DFT results

hexagonal ZrWN2 in P-6m2, (11-20)-oriented surface, slab thickness = 5.5 Å
functional: SevenNet-l3i5 (machine-learned potential)
surface energy per unit area: 0.63 J m-2

trigonal Cu5Zn in P-3m1, (10-10)-oriented surface, slab thickness = 8.8 Å
functional: DFT-PBE
remark: doubtful
near-Fermi-level density of states (DOS, window half-width ≈ 0.2 eV): 0.298 states/eV per atom

TiPtNiAl3 in Amm2, (010) surface, 5.8 Å film
functional: PET-OMat-S (machine-learned potential)
surface energy per unit area: 1.57 J m-2

rhombohedral Ge3Si7 in R3m, substitutional phosphorus on the germanium site (site 2 of 3), 1/9 substitution
functional: DFT-PBEsol
remark: doubtful: it includes the strain energy of another functional's geometry
energy of substitution: 0.23 eV

monoclinic Mg2InAl3O8 in Cm
functional: DFT (r2SCAN)
remark: doubtful: it includes the strain energy of another functional's geometry
formation energy per atom: -2.87 eV atom⁻¹

monoclinic Ni2Cu2Al3 in C2/m
functional: MACE-MPA-0 (machine-learned potential)
Voigt–Reuss–Hill shear modulus: 49.48 GPa
Hill-averaged Young's modulus: 132.1 GPa

SnGeSi in C2/m, (100) surface, 18.6 Å film, hydrogen-capped
functional: HSEsol
conduction band minimum below the vacuum level: 3.88 eV

NbMoSe4 in Cm
functional: rev-vdW-DF2
near-Fermi-level density of states (DOS, window half-width ≈ 0.2 eV): 0.621 states/eV per atom

Si3CGe2 in P3m1, B substituting for C, under +2.25% of biaxial strain in the (0001) plane (on the ordered crystal's own axes), 1 in 4
functional: PET-OMAD-S (machine-learned potential)
energy of substitution: -1.16 eV

211 MAX phase Zr2AlC, substitutional nitrogen on the carbon site, 1/8 substitution
functional: DFT-PBEsol
near-Fermi-level density of states (DOS, window half-width ≈ 0.4 eV): 0.383 states/eV per atom

trigonal HfSSe in P3m1, neutral sulfur self-interstitial, 27-atom simulation cell
functional: HSE06@PBE
calculated widest DOS gap near the Fermi level EF: 1.511 eV
calculated energy gap between occupied and unoccupied states: 1.511 eV

monoclinic CoP2 in P2_1/c, (010)-oriented surface, slab thickness = 11.1 Å
functional: DFT (r2SCAN)
VBM depth below vacuum: 5.33 eV

monoclinic ZrTiSe2Te2 in Pm, 2D form, 1 layer thick
functional: PBE+D3(BJ)
remark: doubtful
workfunction: 4.82 eV

orthorhombic TaTi3Si4 in Pmmm, substitutional niobium on the titanium site (site 1 of 3), 1/12 substitution
functional: PET-OMat-S (machine-learned potential)
energy of substitution: 0.55 eV

Zr2Ni in I4/mcm
functional: DFT-PBE
near-Fermi-level density of states (DOS, window half-width ≈ 0.2 eV): 1.025 states/eV per atom

TaWMoS6, substitutional selenium on the sulfur site (next to 1 Ta and 2 W) in a sheet, 1/30 substitution
functional: DFT (r2SCAN)
near-Fermi-level density of states (DOS, window half-width ≈ 0.4 eV): 0.267 states/eV per atom

rhombohedral ScAl3O6 in R3, substitutional titanium on the scandium site, 1/4 substitution
functional: DFT-PBEsol
total spin moment per cell: 0.999 μB
largest atomic spin magnetic moment: 0.856 μB

orthorhombic BaSiN2 in Cmce, (001)-oriented surface, slab thickness = 11.5 Å
functional: HSE06@PBE
calculated Eg: 2.95 eV
experimental value: bulk BaSiN2 (Cmce): band gap 4.1 eV (powder, diffuse reflectance)

monoclinic HfTiMo2Si4 in Pm, neutral hafnium-on-titanium antisite, 32-atom simulation cell
functional: DFT (r2SCAN)
remark: doubtful: the cells may differ in a second way, such as a distortion that only some of them made, so their differences needn't come from the stated change
near-Fermi-level density of states (DOS, window half-width ≈ 0.4 eV): 0.521 states/eV per atom

monoclinic SnGe2CSi8 in Cm
functional: GFN1-xTB (tight binding)
calculated Eg: 0.00 eV

monoclinic TiAl in C2/m, substitutional magnesium on the titanium site, 1/18 substitution
functional: DFT (r2SCAN)
near-Fermi-level density of states (DOS, window half-width ≈ 0.4 eV): 0.594 states/eV per atom

ScCuTe2 in P3m1, (11-20) surface, 6.4 Å film
functional: RPBE
conduction band minimum below the vacuum level: 4.12 eV

rhombohedral Mg2Zn3S4Se in R3m, neutral sulfur-on-selenium antisite, 40-atom supercell, elemental reference states
functional: PET-OMat-S (machine-learned potential)
E_f: -0.46 eV

trigonal MnNiTe2 in P-3m1, (10-10)-oriented surface, slab thickness = 6.9 Å
functional: MACE-MPA-0 (machine-learned potential)
surface energy per unit area: 0.22 J m-2